Computed values

compound & symmetry & system & observed & method & remark & result \\
\hline
Ni4Zn3 & I4/mmm & - & - & PET-OMat-S (machine-learned potential) & without LO-TO splitting & highest optical phonon frequency at Γ 265 cm^-1 \\
delta-GaSe & - & uniaxial [1-100] strain of +2.4% & GaSe (P63mc): band gap = 3.5 eV (film, 1 layer, 77 K, scanning tunnelling spectroscopy) & PBE0 & - & calculated E_g 2.24 eV \\
MgSn2I6 & C2/m & - & - & HSE06 & - & calculated min. direct gap 2.891 eV \\
Mg2PbH6 & P-31m & - & - & RPA@r2SCAN & - & E_f 0.04 eV atom⁻¹ \\
NaAlSiO4 & I-4 & - & NaAlSiO4 (P32): volume = 13.44 Å³/atom (300 K, diffraction) & PBEsol & - & cell volume per atom 13.5 Å^3/atom \\
HfNi2Ru4Zn & Amm2 & ε_biax = -0.75% in the (001) plane & - & r2SCAN+rVV10 & - & cell volume per atom 13.4 Å^3/atom \\
Sr3ZrFe2O9 & P4/mmm & - & - & PBEsol & - & electronic density of states near the Fermi level (within about 0.4 eV) 0.225 states/eV per atom; spin polarisation in the vicinity of the Fermi level -44.12 %; maximum local spin moment 2.685 μB \\
SrCa2TeN4 & Pmn2_1 & - & - & r2SCAN & doubtful: two programs disagree under PBEsol & RI at 589 nm 2.347 \\
Mg2V2O7 & P-1 & ε_biax = -3% in the (001) plane & - & HSE06 & - & calculated min. direct gap 4.802 eV; strain-induced change in total energy 10.77 meV/atom; mean in-plane stress σ_∥ (positive = tensile) -5.082 GPa \\
Ba2Al3InO8 & P3 & - & - & r2SCAN & doubtful & harmonic mean of the directional hole effective masses 2.985 mₑ \\
SnSiO3 & P2/c & - & - & PBEsol & - & cell volume per atom 14.7 Å^3/atom \\
HgZn4S2Te3 & Cm & -2.25% biaxial strain in the (001) plane & - & Stillinger-Weber (force field) & - & strain-induced change in total energy 9.389 meV/atom; mean in-plane stress σ_∥ (positive = tensile) -2.669 GPa \\
AlCoNiCu & Pmmm & - & - & HSE06 & - & electronic density of states near the Fermi level (within about 0.2 eV) 0.328 states/eV per atom; spin polarisation in the vicinity of the Fermi level 0.11 %; maximum local spin moment 1.870 μB \\
CuGe2As3 & Imm2 & - & - & r2SCAN & - & E_f -0.07 eV atom⁻¹ \\
ZrZnPbAl & Pmmm & ε_biax = -2.4% in the (001) plane & - & HSE06 & - & calculated E_g 0.00 eV \\
Fe2CoNiB4 & Pm & Pm atomic arrangement & - & PET-OMat-S (machine-learned potential) & - & cell volume per atom 7.9 Å^3/atom \\